Computed values

Crystal; Space group; System; Functional; Remark; Calculated band gap [eV]; experiment
B20 nickel monosilicide; P2_13, No. 198; +3.6% [111] uniaxial strain, lateral dimensions fixed; DFT (PBEsol); -; 0.0; unstrained NiSi (Pnma): band gap 0 eV (a metal, no gap)
rhombohedral Al2PAs; R3m, No. 160; strained +3.6% in shear between [0001] and [1-100]; DFT (PBEsol); -; 1.1; -
InGa4As2Sb3; I-4m2; +1.6% biaxial strain in the (001) plane; r2SCAN meta-GGA; doubtful: so small a gap may close between the k-points; 0.1; -
CoCu; R-3m; +1.5% uniaxial strain along [11-20], other dimensions held; DFT (PBE); -; 0.0; -
Fe6PtNi5; P4/mmm; +1.6% uniaxial strain along [110]; DFT (PBE); -; 0.0; -
L12 AuCu3; -; +3% [001] uniaxial strain, lateral dimensions fixed; DFT (PBE); -; 0.0; unstrained AuCu3 (Pm-3m): band gap 0 eV (a metal, no gap)
rhombohedral GaAs (gallium arsenide); R-3m, No. 166; -; HSE06@PBE; -; 0.7; GaAs (phase not stated): band gap 1.43 eV (near room temperature)
La2In3Sn2Pb; Pmmm; -; DFT (PBEsol); -; 0.0; -
SnSi3C2Ge2; Cm; +1% biaxial strain in the (001) plane, other dimensions held; r2SCAN meta-GGA; doubtful: the gap is so narrow that the bands may be crossed or inverted; 0.1; -
cubic NaSrIn3P4; P-43m, No. 215; -; HSE06@PBE; -; 0.9; -
ThPt2; Fd-3m; on the lattice of ThIr2; HSE06 hybrid DFT; -; 0.0; unstrained ThPt2 (I4/mmm): band gap 0 eV (metallic, no gap)
tetragonal PtS (platinum(II) sulfide); P4_2/mmc, No. 131; -1% equibiaxial strain in (001); GFN1-xTB (tight binding); doubtful: it relaxed to a cell whose proportions differ from the given one's by over 8%; 0.0; unstrained PtS (P42/mmc): band gap 1.4 eV (powder, diffuse reflectance)
rhombohedral MgCoTi2O6; R3, No. 146; under uniaxial strain of +3.6% in the [1-100] direction; HSEsol; -; 3.6; -
tetragonal CsCd4As3; P4/mmm, No. 123; -; r2SCAN meta-GGA; -; 0.6; -
orthorhombic Ba3ZrTi2O9; Pmm2, No. 25; under uniaxial strain of +1% in the [001] direction; HSE06 hybrid DFT; -; 3.6; -
CaF2; Fm-3m; -; DFT (PBE); -; 7.1; band gap 11.92 eV
tetragonal Cs2CdPbBr6; P4/mmm, No. 123; -; GLLB-SC; -; 1.4; -
rhombohedral Nb7Co6; R-3m, No. 166; +1.5% (0001) biaxial strain, out-of-plane dimension fixed; DFT (PBE); -; 0.0; -
tetragonal SrHfO3 (strontium hafnate); P4/mbm, No. 127; -4.5% equibiaxial strain in (110); PBE0@PBE; -; 6.1; unstrained SrHfO3 (cubic perovskite, Pm-3m): band gap 6.1 eV
ZrSe3; P21/m; +1.5% uniaxial strain along [100]; r²SCAN+rVV10; -; 0.7; unstrained ZrSe3 (P21/m): band gap 1.1 eV (single crystal, 295 K, optical absorption)
tetragonal Cs2AgGaCl6; P4/mmm, No. 123; -; DFT (PBEsol); doubtful; 0.0; -
Nb2WTiO8; Pm; -0.8% biaxial strain in the (001) plane; r2SCAN meta-GGA; -; 0.0; -
AlSb; F-43m; -3% uniaxial strain along [111]; GW (G₀W₀@PBE); -; 1.3; unstrained AlSb (zincblende, F-43m): band gap 1.63 eV
orthorhombic VO2 (vanadium dioxide); Pmc2_1, No. 26; -; DFT (PBE); "not the ground state; doubtful: the cell's symmetry or starting geometry may have kept it from a lower structure"; 0.0; VO2 (P21/c): optical gap 0.6 eV (threshold of d-d transitions, optical absorption)